CuV2O6 (P-1), (110) surface, 6.4 Å film / DFT-r2SCAN / largest spin moment on one atom 0.660 μB
(001) Sr2PdO3 surface (Immm, #71), d_slab = 12.7 Å / DFT-r2SCAN / calculated band gap 0.64 eV
HfAuZn4 (P6/mmm, #191) / DFT-HSE06 / density of states within about 0.2 eV of the Fermi level 0.297 states/eV per atom
(11-20) NaLi2LaP2 surface (P-3m1, #164), d_slab = 6.4 Å / MS0 / electron affinity 2.63 eV
Co6Ni7Cu (P3m1, #156), Ag_Ni defect (site 6 of 7), doped with 14.3% silver / DFT-PBEsol / density of states within about 0.4 eV of the Fermi level 1.085 states/eV per atom / spin polarisation near the Fermi level -63.12 % / largest spin moment on one atom 1.755 μB
Th3P4-type Th3Sb4, V_Th^{0} defect, in the antimony-rich limit, using a cell of 28 atoms / OFR2 (remark: doubtful) / defect formation energy 1.88 eV
chalcopyrite CGSe (I-42d, #122) / PET-MAD-S 1.6+D3(BJ) (machine-learned potential) / volume 21.5 Å³ per atom [measured: volume 21.76 Å³/atom (293 K, diffraction)]
InGa3TeSe3 (P3m1, #156), Bi_Te defect, 1 out of 4 / HSE06+D3(BJ) (remark: doubtful: it includes the strain energy of another functional's geometry) / substitution energy 1.61 eV
(001) Fe2Pt surface (I41/amd, #141), d_slab = 22.6 Å / DFT-r2SCAN / density of states within about 0.2 eV of the Fermi level 0.731 states/eV per atom / spin polarisation near the Fermi level -68.78 % / largest spin moment on one atom 3.409 μB
Ti3AuN2 (P63/mmc, #194), V_Au^{0} defect, 48 atoms/cell / DFT-r2SCAN / density of states within about 0.4 eV of the Fermi level 0.563 states/eV per atom
NaSrAs (F-43m), (110) surface, 12.6 Å film / optB88-vdW (remark: doubtful: it includes the strain energy of another functional's geometry) / surface energy 0.63 J/m²
Mg3Y3PtSi2 (P31m, #157), Zn_Si defect, 1 out of 12 / PET-OMAD-S (machine-learned potential) / substitution energy 1.36 eV
Mn5Fe2Ni3 (Cmmm, #65) / DFT-HSE06 / calculated band gap 0.00 eV
(100) NaMg2InSe4 surface (I-42m, #121), d_slab = 9.4 Å / DFT-PBEsol / surface energy 0.59 J/m²
Mg2Al2Se3Te2 (P-3m1, #164) / rVV10 / mean electron mass 0.31 electron masses
AuSn4Sb3 (Pmn21), (010) surface, 8.0 Å film / rMS-RPBEl / electron affinity 4.15 eV
(110) NaO3Cl surface (P213, #198), d_slab = 9.3 Å / HISS / calculated smallest direct gap 7.322 eV
(001) FeCo4Ni4 surface (I4/mmm, #139), d_slab = 3.5 Å / DFT-r2SCAN / mean distance to the nearest neighbour 2.406 Å / distance between the film's outermost nuclei 1.812 Å / shortest distance between two atoms 2.396 Å
CaRh2 (Fd-3m, #227), V_Ca^{0} defect, 24 atoms/cell / DFT-r2SCAN (remark: doubtful: the average over energy may be far from the value at the Fermi level itself, and can even change the other way) / density of states within about 0.4 eV of the Fermi level 1.080 states/eV per atom
Li2O (P42/mnm), N substituting for O, 1 in 8 / DFT-PBEsol / net spin moment of the cell 1 μB / largest spin moment on one atom 0.541 μB
(11-20) TaMo6 surface (R-3, #148), d_slab = 5.9 Å / WC / density of states within about 0.2 eV of the Fermi level 1.207 states/eV per atom
PdNi7Ge2Si6 (Pm, #6), V_Ni^{0} defect (next to 2 Ni, 2 Pd and 6 Si), 32 atoms/cell / HSE03 / density of states within about 0.4 eV of the Fermi level 0.244 states/eV per atom
Cu2SnS3 (Cmc21), (100) surface, 11.4 Å film / DFT-r2SCAN / mean distance to the nearest neighbour 2.270 Å / distance between the film's outermost nuclei 9.859 Å / shortest distance between two atoms 2.212 Å
(10-10) LaIr surface (P63/mmc, #194), d_slab = 15.4 Å / DFT-HSE06 (remark: doubtful: it includes the strain energy of another functional's geometry) / surface energy 0.98 J/m²
ScAgTe2 (R3m, #160) / DFT-PBEsol / calculated gap between filled and empty levels 0.117 eV
Sn6SiO8 (I-4m2), Zn substituting for Sn, 1 in 12 / DFT-r2SCAN / lattice constant a 7.342 Å / lattice constant c 10.07 Å / mean distance from the doped site to its 2 nearest neighbours 1.870 Å / change in volume per atom -2.333 %
YSc4CuS8 (R3m, #160), P_S defect (next to 1 Cu and 3 Sc), 1 out of 16 / MACE-MPA-0 (machine-learned potential) / substitution energy 1.95 eV
ZrFeGa (P-62m, #189) / MACE-MPA-0 (machine-learned potential) / volume 15.8 Å³ per atom
MnWIr6 (P-6m2, #187) / PET-OMat-S (machine-learned potential) (remark: not the ground state) / volume 14.4 Å³ per atom
La5Cu2Bi (I4/mcm, #140), Pb_Bi defect, 1 out of 4 / DFT-HSE06 / density of states within about 0.4 eV of the Fermi level 0.896 states/eV per atom
VF3 (Pm-3m), neutral V vacancy, 32-atom cell / r²SCAN-L / density of states within about 0.4 eV of the Fermi level 0.366 states/eV per atom / spin polarisation near the Fermi level 99.97 % / net spin moment of the cell 11 μB / largest spin moment on one atom 1.944 μB
(010) In2Ga3P4As surface (Cm, #8), d_slab = 6.0 Å / DFT-HSE06 / mean distance to the nearest neighbour 2.398 Å / distance between the film's outermost nuclei 4.695 Å / shortest distance between two atoms 2.323 Å